Within HSE, the (10-14) facet of ordered Mg0.5Hg0.5S (space group R3m) (top layer half a layer of MgHg, then S, from the bulk band edges) is found to have an E_vac − E_CBM of 5.2 eV.
Within HSE, the (010) facet of F8 Ge1 Sr2 (space group C2/m) (top layer 2 F, then Sr2GeF4, from the bulk band edges) is found to have an E_vac − E_CBM of 1.8 eV.
Within r²SCAN+rVV10, the (010) facet of Ca2 S4 Sn1 (space group Pnma) (top layer half a layer of Ca, then S, from the bulk band edges) is found to have an E_vac − E_CBM of 3.2 eV.
The (110) facet of Mg1 O5 Se2 (space group Pbcn) (top layer O, then Mg, from the bulk band edges) was studied in r²SCAN, where its E_vac − E_CBM equals 3.0 eV.
The (100) surface of α-GeSe (space group Pnma) (ending in Ge over Se, from the bulk band edges) was studied in HSE, where its E_vac − E_CBM equals 3.6 eV. Experiment gives GeSe (Pnma) an electron affinity of 4.27 eV (ionisation energy less the band gap).
Within HSE, the (100) facet of wurtzite-derived Mg2SbN3 (top layer Mg, then N, from the bulk band edges) is found to have an E_vac − E_CBM of 2.8 eV.
The (11-1) facet of Au1 Ba1 Sb1 Te3 (space group P2_1/m) (top layer Te, then Ba, from the bulk band edges) was studied in HSE, where its E_vac − E_CBM equals 3.4 eV.
The (210) facet of clausthalite (PbSe) (top layer PbSe, then PbSe, from the bulk band edges) was studied in r²SCAN+rVV10, where its E_vac − E_CBM equals 4.0 eV. When PbSe (Fm-3m) is measured, the electron affinity is 4.2 eV.
The (110) facet of Ag1 Al1 S1 Te1 (space group Cc) (top layer Ag, then Te, from the bulk band edges) was studied in HSE, where its E_vac − E_CBM equals 3.3 eV.
Within HSE, the (0001) surface of 2H-WSe2 (space group P63/mmc) (ending in Se over W, from the bulk band edges) is found to have an E_vac − E_CBM of 3.7 eV. In the lab, WSe2 (P63/mmc) shows an electron affinity of 4 eV (n-type).
Within HSE, the (12-1) surface of La3VO5(OH)3 (space group P21/m) (ending in H (out of VOH) over O, H, O2H, O, VO (out of VOH) and La, from the bulk band edges) is found to have an E_vac − E_CBM of 1.2 eV.
The (31-2) surface of Mg4NiO5 (space group C2/m) (ending in Mg4NiO5 over Mg4NiO5, from the bulk band edges) was studied in r²SCAN+U, where its E_vac − E_CBM equals 0.9 eV.
The (100) facet of ordered Hf0.5Zr0.5Se2 (space group C2/m) (top layer 2 Se, then HfZr, from the bulk band edges) was studied in r²SCAN+rVV10, where its E_vac − E_CBM equals 5.3 eV.
Within r²SCAN, the (101) surface of Ag2InGaS4 (space group I-4) (ending in S over Ga, from the bulk band edges) is found to have an E_vac − E_CBM of 4.9 eV.
The (110) facet of ordered CuIn0.5Ga0.5TeSe (space group C2) (top layer Te, then In, from the bulk band edges) was studied in r²SCAN+rVV10, where its E_vac − E_CBM equals 4.5 eV.
Within r²SCAN, the (010) facet of Ca2 Hf1 S4 (space group Cmmm) (top layer S, then 2 Ca, from the bulk band edges) is found to have an E_vac − E_CBM of 3.3 eV.
Within HSE, the (100) surface of CuGaO2 (space group Pna21) (ending in O over Ga, O and Cu, from the bulk band edges) is found to have an E_vac − E_CBM of 4.6 eV.
The (101) facet of ordered In0.5Ga0.5Sb (space group I-42d) (top layer half a layer of Sb, then In, from the bulk band edges) was studied in r²SCAN+rVV10, where its E_vac − E_CBM equals 4.2 eV.
Within r²SCAN+rVV10, the (101) facet of As4 Ga2 Mg1 Sn1 (space group I-42m) (top layer half a layer of Mg, then As, from the bulk band edges) is found to have an E_vac − E_CBM of 4.0 eV.
Within r²SCAN+rVV10, the (001) surface of C8H4N4O2Pb (space group C2221) (ending in 2 H over O, from the bulk band edges) is found to have an E_vac − E_CBM of 2.8 eV.
Within r²SCAN+rVV10, the (100) facet of Ba4 Ga4 Se12 Sn1 (space group P-42_1c) (top layer Se, then Ga and BaSe, from the bulk band edges) is found to have an E_vac − E_CBM of 3.5 eV.
Within HSE, the (101) surface of ZrGeO4 (space group I41/a) (ending in ZrO over O, from the bulk band edges) is found to have an E_vac − E_CBM of 1.8 eV.
The (001) facet of O3 Sr1 Zr1 (space group Cmcm) (top layer O, then Zr2O2, from the bulk band edges) was studied in r²SCAN, where its E_vac − E_CBM equals 1.7 eV.
Within HSE, the (010) facet of Ag2 O8 P2 V1 (space group P2_1/c) (top layer O, then Ag, from the bulk band edges) is found to have an E_vac − E_CBM of 3.6 eV.